Formula & Space group & Case & Method & Remark & Result & measured \\
\hline
CdZn2Se3 & Cc & (010) surface, 6.1 Å film & r2SCAN & - & computed smallest direct gap 2.160 eV & - \\
dreyerite (VBiO$_4$) & - & - & HISS+SOC & - & computed smallest direct gap 4.054 eV & - \\
triclinic InSeO3F & P-1 & - & sX-LDA & - & computed smallest direct gap 4.959 eV & - \\
Pb4SnS4Te & R3m & (11-20) surface, 6.3 Å film & HSE03 & doubtful: the cells may differ in a second way, such as a distortion that only some of them made, so their differences needn't come from the stated change & computed smallest direct gap 1.038 eV & - \\
tetragonal BaGeP$_2$(110) surface & No. 122 & 5.1 Å thick & r2SCAN+SOC & - & computed smallest direct gap 1.659 eV & - \\
lithium thallium chloride (Li$_2$TlCl$_3$) & - & (010)-oriented slab, approximately 8 Å thick, indexed in the ordered unit cell, with Rb on the outermost Tl sites & GW (G0W0 from r2SCAN) & doubtful & computed smallest direct gap 7.391 eV & - \\
monoclinic SnTeS$_4$ & No. 12 & two-dimensional crystal, thickness 1 layer & HSE12 & - & computed smallest direct gap 1.878 eV & - \\
monoclinic Ga$_3$InSe$_3$S & No. 6 & two-dimensional crystal, 2L & r2SCAN+D4+SOC & - & computed smallest direct gap 2.000 eV & - \\
Y2CF2 & P-3m1 & (11-20) surface, 5.4 Å film & HSE06 & - & computed smallest direct gap 1.152 eV & - \\
monoclinic ScOI & No. 12 & - & HSE06+D3 & - & computed smallest direct gap 3.342 eV & - \\
monoclinic CoS$_2$Cl$_2$ & No. 12 & - & LDA & - & computed smallest direct gap 0.499 eV & - \\
BaAl2Te4 & P4/nbm & (101) surface, 10.5 Å film & HSE06 & doubtful: the cells may differ in a second way, such as a distortion that only some of them made, so their differences needn't come from the stated change & computed smallest direct gap 2.439 eV & - \\
hexagonal YH$_3$O$_3$(0001) surface & - & 5.2 Å thick & HSE12s & - & computed smallest direct gap 5.631 eV & - \\
Mg2ZnS2Se & Cmc21 & (110) surface, 12.0 Å film & r2SCAN & - & computed smallest direct gap 3.539 eV & - \\
monoclinic ZrKSe$_2$F(010) surface & No. 11 & 7.7 Å thick & HSE06 & - & computed smallest direct gap 2.953 eV & - \\
rhombohedral Ga$_4$InN$_2$As$_3$(11$\bar{2}$0) surface & No. 160 & 7.4 Å thick & PBEsol & - & computed smallest direct gap 0.897 eV & - \\
trigonal rubidium cadmium iridium chloride (RbCdIrCl$_6$) & No. 149 & (11$\bar{2}$0) surface plane, 13.0 Å thick & HSE06 & - & computed smallest direct gap 2.536 eV & - \\
hexagonal K$_6$AsBi(11$\bar{2}$0) surface & No. 187 & 11.9 Å thick & HSE06 & - & computed smallest direct gap 0.483 eV & - \\
monoclinic mercury zinc telluride (HgZn$_2$Te$_3$) & No. 9 & (010) surface plane, 6.6 Å thick & HSEsol & - & computed smallest direct gap 2.067 eV & - \\
rhombohedral sodium zirconium chloride (Na$_2$ZrCl$_6$) & No. 148 & - & HSEsol & - & computed smallest direct gap 4.892 eV; hole mass (harmonic mean over directions) 1.183 m_e & - \\
Sc2S3 & C2/c & - & WC & - & computed smallest direct gap 1.048 eV & Sc2S3 (Fddd): band gap = 2.53 eV (powder, diffuse reflection spectroscopy) \\
Ge5Si & C2/m & (001) surface, 10.2 Å film, hydrogen-capped & HSE06 & - & computed smallest direct gap 2.098 eV; surface energy relative to the bulk and H2 molecules 0.490 J/m² & - \\
CdGeN$_2$ & - & (010)-oriented slab, approximately 14 Å thick, indexed in the ordered unit cell, with Zn on the outermost Cd sites & HISS & - & computed smallest direct gap 2.988 eV & - \\
YMoN3 & Ama2 & - & HSE06 & - & computed smallest direct gap 2.341 eV & - \\